Computed values

At the SevenNet-l3i5+D3(BJ) (machine-learned potential) level, LiSb3O4I2 in Amm2 shows an isotropic shear modulus μ (Hill approximation) of 24.02 GPa, a VRH-averaged elastic modulus E of 62.33 GPa, a Poisson's ratio (Voigt–Reuss–Hill average) of 0.297, a v_L (polycrystal) of 3.704 km/s, a transverse elastic wave velocity in the polycrystal of 1.989 km/s and a Debye temperature from elastic constants of 248.4 K.

At the SevenNet-0+D3(BJ) (machine-learned potential) level, Li2CdSiSeSTe2 in Cm, #8 shows an isotropic shear modulus μ (Hill approximation) of 6.06 GPa, a VRH-averaged elastic modulus E of 17.00 GPa, a maximum zone-centre vibrational frequency of the computational cell of 459.3 cm-1, a ΔE_mix vs. Fmm2 Li2CdSiSe2Te2 and Fmm2 Li2CdSiS2Te2 of -2.174 meV atom⁻¹, a Poisson's ratio (Voigt–Reuss–Hill average) of 0.403 and a v_L (polycrystal) of 2.930 km/s.

At the PET-OMat-S (machine-learned potential) level, Ni2RhAl in P4/mmm, #123 shows an isotropic shear modulus μ (Hill approximation) of 70.31 GPa, a VRH-averaged elastic modulus E of 187.8 GPa, a C11 of 237.6 GPa, a C12 of 198.8 GPa, a C13 of 145.3 GPa and a C33 of 261.5 GPa.

At the SevenNet-l3i5 (machine-learned potential) level, ScWB2 in Amm2, #38 shows an isotropic shear modulus μ (Hill approximation) of 111.8 GPa, a VRH-averaged elastic modulus E of 279.6 GPa, a Poisson's ratio (Voigt–Reuss–Hill average) of 0.251, a v_L (polycrystal) of 6.076 km/s, a transverse elastic wave velocity in the polycrystal of 3.503 km/s and a Debye temperature from elastic constants of 514.3 K.

At the PET-MAD-S 1.6 (machine-learned potential) level, Cs2TiBr5I in I4mm, #107 shows an isotropic shear modulus μ (Hill approximation) of 5.21 GPa, a VRH-averaged elastic modulus E of 13.54 GPa, a C11 of 19.89 GPa, a C12 of 4.73 GPa, a C13 of 9.43 GPa and a C33 of 14.84 GPa.

At the DFT (PBEsol) level, W3SiGe5 in C2, #5 shows an isotropic shear modulus μ (Hill approximation) of 112.9 GPa, a VRH-averaged elastic modulus E of 284.0 GPa, a maximum zone-centre vibrational frequency of the computational cell of 352.1 cm-1, a ΔE_mix vs. P6222 WSi2 and P6222 WGe2 of 14.67 meV atom⁻¹, a Poisson's ratio (Voigt–Reuss–Hill average) of 0.258 and a v_L (polycrystal) of 5.398 km/s.

At the MACE-MPA-0 (machine-learned potential) level, Ta4PdPt5 in Amm2, #38 shows an isotropic shear modulus μ (Hill approximation) of 75.37 GPa, a VRH-averaged elastic modulus E of 204.1 GPa, a maximum zone-centre vibrational frequency of the computational cell of 170.6 cm-1, a ΔE_mix vs. I4/mmm Ta2Pd3 and I4/mmm Ta2Pt3 of -12.54 meV atom⁻¹, a Poisson's ratio (Voigt–Reuss–Hill average) of 0.354 and a v_L (polycrystal) of 4.263 km/s.

At the PET-OMAD-S (machine-learned potential) level, MgCuAl in Cmcm, #63 shows an isotropic shear modulus μ (Hill approximation) of 45.65 GPa, a VRH-averaged elastic modulus E of 113.3 GPa, a Poisson's ratio (Voigt–Reuss–Hill average) of 0.241, a v_L (polycrystal) of 5.829 km/s, a transverse elastic wave velocity in the polycrystal of 3.404 km/s and a Debye temperature from elastic constants of 444.8 K.

According to PET-MAD-S 1.6 (machine-learned potential), GaAl3As3Bi in Pmm2 has an isotropic shear modulus μ (Hill approximation) of 35.65 GPa, a VRH-averaged elastic modulus E of 89.40 GPa, a Poisson's ratio (Voigt–Reuss–Hill average) of 0.254, a v_L (polycrystal) of 4.720 km/s, a transverse elastic wave velocity in the polycrystal of 2.711 km/s and a Debye temperature from elastic constants of 306.6 K.

At the MACE-MPA-0 (machine-learned potential) level, La2AsBi in R-3m shows an isotropic shear modulus μ (Hill approximation) of 32.12 GPa, a VRH-averaged elastic modulus E of 79.73 GPa, a C11 of 89.27 GPa, a C12 of 26.22 GPa, a C13 of 36.96 GPa and a C33 of 83.19 GPa.

At the MACE-MPA-0 (machine-learned potential) level, Pt5Cu in Cmmm, #65 shows an isotropic shear modulus μ (Hill approximation) of 69.93 GPa, a VRH-averaged elastic modulus E of 190.8 GPa, a Poisson's ratio (Voigt–Reuss–Hill average) of 0.364, a v_L (polycrystal) of 4.138 km/s, a transverse elastic wave velocity in the polycrystal of 1.912 km/s and a Debye temperature from elastic constants of 259.8 K.

According to PET-OMAD-S (machine-learned potential), Mg3HgSe4 in P-43m, #215 has an isotropic shear modulus μ (Hill approximation) of 12.19 GPa, a VRH-averaged elastic modulus E of 33.64 GPa, a maximum zone-centre vibrational frequency of the computational cell of 286.8 cm-1, a ΔE_mix vs. F-43m MgSe and F-43m HgSe of 7.842 meV atom⁻¹, a Poisson's ratio (Voigt–Reuss–Hill average) of 0.380 and a v_L (polycrystal) of 3.714 km/s.

At the PET-OMat-S (machine-learned potential) level, HfAl2 in P6/mmm, #191 shows an isotropic shear modulus μ (Hill approximation) of 61.23 GPa, a VRH-averaged elastic modulus E of 154.9 GPa, a C11 of 177.7 GPa, a C12 of 73.29 GPa, a C13 of 74.86 GPa and a C33 of 186.9 GPa.

At the MACE-MPA-0 (machine-learned potential) level, Ti7VC4 in R3m, #160 shows an isotropic shear modulus μ (Hill approximation) of 60.92 GPa, a VRH-averaged elastic modulus E of 158.9 GPa, a C11 of 253.3 GPa, a C12 of 92.16 GPa, a C13 of 70.36 GPa and a C33 of 246.8 GPa.

At the DFT (PBEsol) level, Pb3SnS2Se2 in Cmmm, #65 shows an isotropic shear modulus μ (Hill approximation) of 31.04 GPa, a VRH-averaged elastic modulus E of 78.79 GPa, a Poisson's ratio (Voigt–Reuss–Hill average) of 0.269, a v_L (polycrystal) of 3.614 km/s, a transverse elastic wave velocity in the polycrystal of 2.031 km/s and a Debye temperature from elastic constants of 225.5 K.

At the MACE-MPA-0 (machine-learned potential) level, La5LuBi2O6 in Cm, #8 shows an isotropic shear modulus μ (Hill approximation) of 24.71 GPa, a VRH-averaged elastic modulus E of 65.20 GPa, a maximum zone-centre vibrational frequency of the computational cell of 429.3 cm-1, a ΔE_mix vs. C2/m La3BiO3 and C2/m Lu3BiO3 of 43.25 meV atom⁻¹, a Poisson's ratio (Voigt–Reuss–Hill average) of 0.319 and a v_L (polycrystal) of 3.559 km/s.

According to rVV10, WTeCl4 in P-1, #2 has an isotropic shear modulus μ (Hill approximation) of 6.12 GPa, a VRH-averaged elastic modulus E of 16.04 GPa and a Poisson's ratio (Voigt–Reuss–Hill average) of 0.311.

At the r2SCAN meta-GGA level, C40 CrSi2 in P6222 shows an isotropic shear modulus μ (Hill approximation) of 176.5 GPa, a VRH-averaged elastic modulus E of 417.5 GPa, a C11 of 454.4 GPa, a C12 of 74.44 GPa and a C13 of 115.2 GPa. As measured, it has a shear modulus of 153.3 GPa (single crystal), a Young's modulus of 347 GPa, a C11 of 372.2 GPa (single crystal), a C12 of 45.3 GPa (single crystal) and a C13 of 82.6 GPa (single crystal).

At the MACE-MPA-0 (machine-learned potential) level, TiCuAl in P6_3/mmc, #194 shows an isotropic shear modulus μ (Hill approximation) of 66.35 GPa, a VRH-averaged elastic modulus E of 167.0 GPa, a C11 of 253.1 GPa, a C12 of 81.93 GPa, a C13 of 71.35 GPa and a C33 of 133.8 GPa.

According to r2SCAN meta-GGA, Ba2SSe in R-3m, #166 has an isotropic shear modulus μ (Hill approximation) of 24.31 GPa, a VRH-averaged elastic modulus E of 60.78 GPa, a C11 of 70.94 GPa, a C12 of 21.82 GPa and a C13 of 28.76 GPa.

At the PET-OMat-S (machine-learned potential) level, CaAsH in P21/m shows an isotropic shear modulus μ (Hill approximation) of 21.89 GPa, a VRH-averaged elastic modulus E of 55.26 GPa, a Poisson's ratio (Voigt–Reuss–Hill average) of 0.262, a v_L (polycrystal) of 4.511 km/s, a transverse elastic wave velocity in the polycrystal of 2.561 km/s and a Debye temperature from elastic constants of 316.3 K.

According to PET-OMat-S (machine-learned potential), B6AlP5As2 in R3m has an isotropic shear modulus μ (Hill approximation) of 87.99 GPa, a VRH-averaged elastic modulus E of 214.1 GPa, a C11 of 248.2 GPa, a C12 of 37.60 GPa, a C13 of 70.61 GPa and a C33 of 288.1 GPa.

According to PET-OMAD-S (machine-learned potential), CaWSeO3 in P1, #1 has an isotropic shear modulus μ (Hill approximation) of 22.07 GPa, a VRH-averaged elastic modulus E of 58.97 GPa, a maximum zone-centre vibrational frequency of the computational cell of 887.0 cm-1, a Poisson's ratio (Voigt–Reuss–Hill average) of 0.336, a v_L (polycrystal) of 3.941 km/s and a transverse elastic wave velocity in the polycrystal of 1.958 km/s.

At the MACE-MPA-0 (machine-learned potential) level, La2Pd2O3N in Fmmm, #69 shows an isotropic shear modulus μ (Hill approximation) of 53.58 GPa, a VRH-averaged elastic modulus E of 141.9 GPa, a Poisson's ratio (Voigt–Reuss–Hill average) of 0.325, a v_L (polycrystal) of 5.094 km/s, a transverse elastic wave velocity in the polycrystal of 2.596 km/s and a Debye temperature from elastic constants of 355.8 K.